With PET-OMat-S (machine-learned potential), we obtain for LuGaPAs (Pmm2) ((010) plane strained biaxially by +1.6%) a mean atomic volume of 27 A^3/atom.
Calculations on an atomically thin sheet of Bi2S3 (uniaxial Δa/a_0 = +6%, with a the shortest lattice vector) with LDA yield an electron affinity χ of 5.9 eV.
With PET-OMat-S (machine-learned potential), we obtain for CaGe4S5 (I4/mmm) a mean atomic volume of 21 A^3/atom.
With PBE, we obtain for NaAlH4 (I41/a) (-3% biaxial strain in the (001) plane) a calculated lowest direct bandgap of 4.785 eV.
Calculations on In3PAsSb (Cm) (+3% uniaxial strain along [100], other dimensions held) with SevenNet-0 (machine-learned potential) yield an E(ε) − E(0) of 5.448 meV/atom and a uniaxial normal stress (compression negative) of 1.847 GPa.
With MACE-MPA-0 (machine-learned potential), we obtain for Fe2Au3 (I4/mmm) (remark: without LO-TO splitting) a highest optical phonon frequency at Γ of 194 cm-1.
With r²SCAN, we obtain for Au2CuSn3 (C2/m) ((100) plane strained biaxially by -3.6%) a mean atomic volume of 21 A^3/atom.
With WC, we obtain for rhombohedral BaTiO3 a mean atomic volume of 13 A^3/atom. In the lab, it shows a volume of 12.83 Å³/atom (diffraction).
Calculations on Sm2ZnVO6 (P4/mmm) with PBEsol yield a formation energy from the elements of -2.6 eV/atom.
Calculations on In2Ga2Se3Te (P3m1) with LDA (remark: doubtful: the gap is so narrow that the bands may be crossed or inverted) yield a calculated VBM–CBM gap of 0.0 eV.
With PBE, we obtain for Hg4Sb (R-3m) a mean atomic volume of 27 A^3/atom.
With Stillinger-Weber (force field), we obtain for Cd3Hg2S2Te3 (Cm) (+1.5% biaxial strain in the (001) plane) a mean atomic volume of 30 A^3/atom.
Calculations on SiGe (P3m1) ((0001) plane strained biaxially by -0.75%) with GW (G0W0@PBEsol) yield a calculated lowest direct bandgap of 1.728 eV.
Calculations on AlN (F-43m) with PBEsol yield a mean atomic volume of 10 A^3/atom. As measured, AlN (P63mc) has a volume of 10.43 Å³/atom (diffraction).
With MACE-MPA-0 (machine-learned potential), we obtain for rock-salt YSe (Fm-3m) (-3% biaxial strain in the (001) plane) (remark: without LO-TO splitting) a highest optical phonon frequency at Γ of 210 cm-1.
With PBEsol, we obtain for an atomically thin sheet of CuZnPCl (remark: doubtful: it includes the strain energy of another functional's geometry) a formation energy from the elements of -0.1 eV/atom.
Calculations on an atomically thin sheet of CoCl2 (in-plane ε_xx = ε_yy = +2.4%) with HSE06 yield an IP of 8.4 eV.
Calculations on In2GaSb3 (Imm2) with r²SCAN (remark: without LO-TO splitting) yield a highest optical phonon frequency at Γ of 206 cm-1.
With PBEsol, we obtain for MnFe2Pd4Ni5 (P4mm) ((110) plane strained biaxially by -3.6%) a strain along the (110) plane normal of 3.721 %.
With r²SCAN, we obtain for Au2BiGaO4 (P-3m1) a calculated VBM–CBM gap of 0.6 eV.
Calculations on HfZr2TiO8 (C222) (uniaxially strained by -3% along [100], zero transverse strain) with r²SCAN yield an electron band mass of 0.90 m_0.
With PBE, we obtain for PtNi7Ge7Si (Cm) (-0.8% biaxial strain in the (001) plane) a mean density of states in a window of roughly ±0.4 eV centred on E_F of 0.297 states/eV per atom.
Calculations on ZrSi3O8 (P3m1) with r²SCAN yield a volumetric mass density of 2.122 g/cm3, a mean nearest-neighbor separation of 1.635 Å, a cell length a of 5.427 Å, a lattice parameter c of 9.312 Å and a mean distance between the zirconium site and the 4 closest atoms of 1.923 Å.
Calculations on antifluorite Li2S (Fm-3m) (+1% biaxial strain in the (001) plane) with PBEsol (remark: without LO-TO splitting) yield a highest optical phonon frequency at Γ of 387 cm-1. Measurements on unstrained Li2S (Fm-3m) find a highest zone-centre phonon of 373 cm⁻¹ (powder, Raman spectroscopy).